DFT results

[r2SCAN] CuAlGeS4 (space group Imma): formation enthalpy = -0.69 eV per atom
[r2SCAN+rVV10] MoO3-II (space group P21/m): formation enthalpy = -2.07 eV per atom; vs experimental value: MoO3 (orthorhombic, Pnma): formation enthalpy = -1.93 eV/atom (298 K)
[r2SCAN] NaO₉Os₂Ra₃ (space group P3̄m1): formation enthalpy = -2.11 eV per atom
[r2SCAN] BiO₄Rb₃ (space group P2/c): formation enthalpy = -1.35 eV per atom
[r2SCAN] HgAl2Te4 (space group C2/m): formation enthalpy = -0.44 eV per atom
[r2SCAN+D4] alpha-AgSbS2 (space group C2/c): formation enthalpy = -0.27 eV per atom; vs experimental value: AgSbS2 (phase not stated): formation enthalpy = -103 kJ/mol (298 K, EMF)
[r2SCAN] EuGaNi (space group Pnma): formation enthalpy = -0.43 eV per atom
[r2SCAN+D4] CCl₂N₂S₂ (space group P1̄): formation enthalpy = 0.08 eV per atom
[r2SCAN] F₃O₃PSr₂ (space group P1̄): formation enthalpy = -3.48 eV per atom
[r2SCAN] GdSe₂Tl (space group R3̄m): formation enthalpy = -1.58 eV per atom
[r2SCAN] Cl₃LiMn (space group P1): formation enthalpy = -1.79 eV per atom
[r2SCAN] Sb₂Te₄Zn (space group Fd3̄m): formation enthalpy = -0.16 eV per atom
[r2SCAN+rVV10] Ag₂LiO₄V (space group Pc): formation enthalpy = -1.69 eV per atom
[r2SCAN] BaI₄O₁₂Pd (space group P1): formation enthalpy = -0.73 eV per atom
[r2SCAN+rVV10] CsSbTe3 (space group P21/c): formation enthalpy = -0.51 eV per atom
[r2SCAN] Cs₂NiSb₂ (space group Imma): formation enthalpy = -0.37 eV per atom
[r2SCAN+rVV10] B₉P₁₁ (space group Pm): formation enthalpy = -0.33 eV per atom
[r2SCAN] LaO₄P (space group I4̄2m): formation enthalpy = -3.24 eV per atom; vs experimental value: LaO4P (P21/c): formation enthalpy = -1994 kJ/mol (powder, 298 K, oxide melt solution calorimetry)
[r2SCAN+U] FeMgNa₂O₄ (space group P2/c): formation enthalpy = -2.00 eV per atom
[r2SCAN+U] CdMn4O5 (space group I-4): formation enthalpy = -1.81 eV per atom
[r2SCANh] weberite-type O₇TaY₃ (space group C222₁): formation enthalpy = -3.74 eV per atom
[r2SCAN+D4] anorpiment (As2S3) (space group P-1): formation enthalpy = -0.17 eV per atom; vs experimental value: As2S3 (phase not stated): formation enthalpy = -20 kcal/mol, or -0.173 eV/atom (298 K)
[r2SCAN+rVV10] BiCs₃Sb₆ (space group R3c): formation enthalpy = -0.36 eV per atom
[HSEsol] PbRbSb (space group P6₃mc): formation enthalpy = -0.35 eV per atom
[PBE] IrOsRe (space group Pnma): formation enthalpy = -0.18 eV per atom
[r2SCAN] Co₂Ga₃Gd (space group P6/mmm): formation enthalpy = -0.38 eV per atom
[PBE] B2 RuV (space group Pm3̄m): formation enthalpy = -0.23 eV per atom
[PBEsol] Cl₆Mo₃S₂ (space group P3m1): formation enthalpy = -0.98 eV per atom
[r2SCAN] Li2CuF4 (space group Cmce): formation enthalpy = -2.56 eV per atom
[PBE] Cl₄Pb (space group P4₁2₁2): formation enthalpy = -0.69 eV per atom
[r2SCAN] K2MgFeF6 (space group P4/mmm): formation enthalpy = -3.13 eV per atom
[r2SCAN+rVV10] F₃LiV (space group R3̄): formation enthalpy = -3.09 eV per atom